Computed values

1. TaTi3C2N2 [P3m1], on the lattice of TaMo3C2N2: HSE06 hybrid DFT near-Fermi-level density of states (DOS, window half-width ≈ 0.2 eV) 0.373 states/eV per atom
2. hexagonal B2GeNb4Sn [P-6m2, No. 187]: DFT-LDA near-Fermi-level density of states (DOS, window half-width ≈ 0.2 eV) 0.507 states/eV per atom
3. hexagonal Ir3LaRh2 [P6/mmm, No. 191]: r2SCAN+rVV10 near-Fermi-level density of states (DOS, window half-width ≈ 0.2 eV) 1.158 states/eV per atom
4. orthorhombic Se3Sn6Te [Amm2, No. 38]: DFT-LDA near-Fermi-level density of states (DOS, window half-width ≈ 0.2 eV) 0.383 states/eV per atom
5. hexagonal CuRu2 [P-6m2, No. 187], constrained to the Ru2Rh lattice: r2SCAN meta-GGA near-Fermi-level density of states (DOS, window half-width ≈ 0.2 eV) 0.664 states/eV per atom, spin polarisation near the Fermi level -0.50 %, maximum atom-resolved spin moment 1.046 μ_B
6. trigonal Hf2S3Se3V [P3m1, No. 156]: r2SCAN+rVV10 near-Fermi-level density of states (DOS, window half-width ≈ 0.2 eV) 0.213 states/eV per atom, spin polarisation near the Fermi level 79.33 %, maximum atom-resolved spin moment 1.398 μ_B
7. trigonal CaMn2P2 [P-3m1, No. 164], uniaxially strained by +0.75% along [0001]: r2SCAN meta-GGA near-Fermi-level density of states (DOS, window half-width ≈ 0.2 eV) 0.638 states/eV per atom, spin polarisation near the Fermi level -13.95 %, maximum atom-resolved spin moment 2.994 μ_B, E(ε) − E(0) 0.326 meV per atom, applied uniaxial stress (σ > 0 for tension) 0.793 GPa [experiment: unstrained CaMn2P2 (P-3m1): ordered moment = 4.2 μB (single crystal, for Mn, 6 K, single-crystal neutron diffraction)]
8. trigonal Bi2In3 [P-3m1, No. 164]: SOGGA11 near-Fermi-level density of states (DOS, window half-width ≈ 0.2 eV) 0.434 states/eV per atom
9. tetragonal BaLaO6Zr2 [P4/mmm, No. 123], constrained to the BaLaTi2O6 lattice: optPBE-vdW near-Fermi-level density of states (DOS, window half-width ≈ 0.2 eV) 0.326 states/eV per atom
10. orthorhombic AgCu3Ru2 [Amm2, No. 38]: HSE06 hybrid DFT near-Fermi-level density of states (DOS, window half-width ≈ 0.2 eV) 0.654 states/eV per atom
11. Heusler MgNi2Sn: r2SCAN meta-GGA near-Fermi-level density of states (DOS, window half-width ≈ 0.2 eV) 0.488 states/eV per atom, avg. Fermi velocity vF 6.611 10⁵ m/s, polarization-averaged intraband plasma energy 6.546 eV, orientationally averaged ρλ figure of merit 8.176 10⁻¹⁶ Ω m²
12. Zr6NiIn2 [P-62m]: OFR2 near-Fermi-level density of states (DOS, window half-width ≈ 0.2 eV) 1.276 states/eV per atom
13. tetragonal GaMoTi2 [P4/mmm, No. 123]: DFT (PBEsol) near-Fermi-level density of states (DOS, window half-width ≈ 0.2 eV) 0.651 states/eV per atom, avg. Fermi velocity vF 3.598 10⁵ m/s, arithmetic mean of the Voigt and Reuss shear moduli 62.06 GPa, E_VRH 164.2 GPa, elastic stiffness c11 249.5 GPa, elastic stiffness c12 119.3 GPa
14. hexagonal AlAu2Zn [P6_3/mmc, No. 194]: r2SCAN meta-GGA near-Fermi-level density of states (DOS, window half-width ≈ 0.2 eV) 0.190 states/eV per atom
15. TaIrRhZn [I-4m2], +0.75% uniaxial strain along [001]: DFT (PBEsol) near-Fermi-level density of states (DOS, window half-width ≈ 0.2 eV) 0.306 states/eV per atom, avg. Fermi velocity vF 7.047 10⁵ m/s, E(ε) − E(0) 0.499 meV per atom, applied uniaxial stress (σ > 0 for tension) 1.259 GPa
16. tetragonal IrMn7 [I4/mmm, No. 139]: r2SCAN meta-GGA (remark: doubtful) near-Fermi-level density of states (DOS, window half-width ≈ 0.2 eV) 0.669 states/eV per atom, spin polarisation near the Fermi level -8.30 %, maximum atom-resolved spin moment 3.902 μ_B
17. orthorhombic AgAu2Bi3In2 [C222, No. 21]: optB88-vdW near-Fermi-level density of states (DOS, window half-width ≈ 0.2 eV) 0.388 states/eV per atom
18. V2ZnCu [P4mm]: DFT (PBEsol) near-Fermi-level density of states (DOS, window half-width ≈ 0.2 eV) 0.967 states/eV per atom, avg. Fermi velocity vF 3.294 10⁵ m/s, polarization-averaged intraband plasma energy 5.000 eV, in-plane Drude plasma frequency 5.701 eV, c-axis unscreened plasma energy 3.163 eV, orientationally averaged ρλ figure of merit 7.565 10⁻¹⁶ Ω m²
19. V3C2 [R-3c]: DFT (PBEsol) near-Fermi-level density of states (DOS, window half-width ≈ 0.2 eV) 0.661 states/eV per atom, arithmetic mean of the Voigt and Reuss shear moduli 139.8 GPa, E_VRH 359.2 GPa, elastic stiffness c11 442.3 GPa, elastic stiffness c12 207.5 GPa, elastic stiffness c13 184.8 GPa
20. hexagonal IrNbZn [P-6m2, No. 187]: HISS near-Fermi-level density of states (DOS, window half-width ≈ 0.2 eV) 0.485 states/eV per atom, avg. Fermi velocity vF 6.346 10⁵ m/s
21. Sc4AsP2Te [Cmmm]: WC near-Fermi-level density of states (DOS, window half-width ≈ 0.2 eV) 0.255 states/eV per atom
22. Nb2PtAu [P4/mmm]: DFT-LDA (remark: doubtful) near-Fermi-level density of states (DOS, window half-width ≈ 0.2 eV) 0.691 states/eV per atom, avg. Fermi velocity vF 4.557 10⁵ m/s
23. orthorhombic MoNi3 [Pmmm, No. 47]: SG4 near-Fermi-level density of states (DOS, window half-width ≈ 0.2 eV) 1.049 states/eV per atom, avg. Fermi velocity vF 2.872 10⁵ m/s
24. hcp Au [P6_3/mmc, No. 194], uniaxially strained by -1% along [11-20]: HSE12s near-Fermi-level density of states (DOS, window half-width ≈ 0.2 eV) 0.257 states/eV per atom, avg. Fermi velocity vF 14.67 10⁵ m/s
25. tetragonal CMgTiZr2 [P4/mmm, No. 123]: HSE06 hybrid DFT near-Fermi-level density of states (DOS, window half-width ≈ 0.2 eV) 0.427 states/eV per atom
26. tetragonal Ag4Se5Te [I4/m, No. 87]: HSE06 hybrid DFT near-Fermi-level density of states (DOS, window half-width ≈ 0.2 eV) 0.439 states/eV per atom
27. orthorhombic AlO4W [Cmmm, No. 65], biaxially strained by +2.4% in the (010) plane: mBEEF near-Fermi-level density of states (DOS, window half-width ≈ 0.2 eV) 0.175 states/eV per atom, E(ε) − E(0) 19.73 meV per atom, direction-averaged in-plane stress σip (positive for tension) 13.06 GPa
28. tetragonal MoSnW [I4/mmm, No. 139]: LDA (VWN) near-Fermi-level density of states (DOS, window half-width ≈ 0.2 eV) 0.356 states/eV per atom
29. rhombohedral CdSeSnTe [R-3m, No. 166]: TASK near-Fermi-level density of states (DOS, window half-width ≈ 0.2 eV) 0.027 states/eV per atom
30. orthorhombic IrNiPt2Ta2Zn2 [C222, No. 21], biaxially strained by +0.8% in the (001) plane: r2SCAN meta-GGA near-Fermi-level density of states (DOS, window half-width ≈ 0.2 eV) 0.588 states/eV per atom, E(ε) − E(0) 2.367 meV per atom, direction-averaged in-plane stress σip (positive for tension) 3.242 GPa
31. cubic CuInPtTi [F-43m, No. 216], constrained to the TiNiCuIn lattice: OFR2 near-Fermi-level density of states (DOS, window half-width ≈ 0.2 eV) 0.382 states/eV per atom, avg. Fermi velocity vF 3.021 10⁵ m/s
32. monoclinic NiV [P2_1/m, No. 11], uniaxially strained by -1.6% along [010]: DFT (PBEsol) near-Fermi-level density of states (DOS, window half-width ≈ 0.2 eV) 1.218 states/eV per atom, avg. Fermi velocity vF 2.494 10⁵ m/s, E(ε) − E(0) 2.892 meV per atom, applied uniaxial stress (σ > 0 for tension) -5.126 GPa